CsAgPo in P4/nmm, +2% biaxial strain in the (001) plane / hybrid DFT (HSE06) (remark: without LO-TO splitting) / highest phonon wavenumber at q = 0 (without LO–TO splitting): 82 cm^-1
beta-cristobalite SiO2 in I-42d, +2% uniaxial strain along [100] / DFT-PBEsol (remark: without LO-TO splitting) / highest phonon wavenumber at q = 0 (without LO–TO splitting): 1121 cm^-1 [lab value: unstrained SiO2 (rutile (stishovite), P42/mnm): highest zone-centre phonon = 967 cm⁻¹ (Raman scattering)]
V3Mo5 in P4/mmm, -0.5% biaxial strain in the (001) plane / DFT (r2SCAN) (remark: without LO-TO splitting) / highest phonon wavenumber at q = 0 (without LO–TO splitting): 309 cm^-1
SrPbCu2Sb2 in P-3m1 / DFT (r2SCAN) (remark: without LO-TO splitting) / highest phonon wavenumber at q = 0 (without LO–TO splitting): 183 cm^-1
3R-GaSe / r2SCAN+D3(BJ) (remark: without LO-TO splitting) / highest phonon wavenumber at q = 0 (without LO–TO splitting): 310 cm^-1 [lab value: highest zone-centre phonon = 307.4 cm⁻¹ (γ, single crystal, 298 K, A1 mode, Raman scattering)]
CdPbC4N4S4 in C2 / DFT-PBEsol (remark: without LO-TO splitting) / highest phonon wavenumber at q = 0 (without LO–TO splitting): 2014 cm^-1
HfTiIn in P4/nmm / PET-OMat-S (machine-learned potential) (remark: without LO-TO splitting) / highest phonon wavenumber at q = 0 (without LO–TO splitting): 200 cm^-1
RbZnLuBr6 in P312 / hybrid DFT (HSE06) (remark: without LO-TO splitting) / highest phonon wavenumber at q = 0 (without LO–TO splitting): 182 cm^-1
1T-HfS2 in P-3m1 / rVV10 (remark: without LO-TO splitting) / highest phonon wavenumber at q = 0 (without LO–TO splitting): 323 cm^-1 [lab value: highest zone-centre phonon = 337.4 cm⁻¹ (1T, single crystal, 300 K, Raman scattering)]
AgInTe2 in I-42d, -1.6% biaxial strain parallel to (100) / DFT (r2SCAN) (remark: without LO-TO splitting) / highest phonon wavenumber at q = 0 (without LO–TO splitting): 167 cm^-1 [lab value: unstrained AgInTe2 (I-42d): highest zone-centre phonon = 168 cm⁻¹ (far-infrared reflectivity)]
MgTiAu4 in Cmmm / DFT-PBEsol (remark: without LO-TO splitting) / highest phonon wavenumber at q = 0 (without LO–TO splitting): 266 cm^-1
SrHg2Sn2 in I4/mmm / hybrid DFT (HSE06) (remark: without LO-TO splitting) / highest phonon wavenumber at q = 0 (without LO–TO splitting): 140 cm^-1